Task: estimate the PBEsol result for Au3CoIn2 [P3m1].
Answer: calculated band gap 0.00 eV

Measurements on unstrained Ca3SiO (Pnma) find a volume of 20.98 Å³/atom (diffraction).
Q: What does r²SCAN give for orthorhombic inverse perovskite Ca3SiO [Pnma] ((010) in-plane biaxial strain of +0.5%)?
A: The volume is 21.1 Å³ per atom.

Task: estimate the r²SCAN result for Cd2LaNi [Cmcm] (+1.5% [010] uniaxial strain).
Answer: volume 21.8 Å³ per atom

Q: What does MS1 give for SrPdSb [P63/mmc] (remark: doubtful: it includes the strain energy of another functional's geometry)?
A: The energy of formation is -0.96 eV per atom.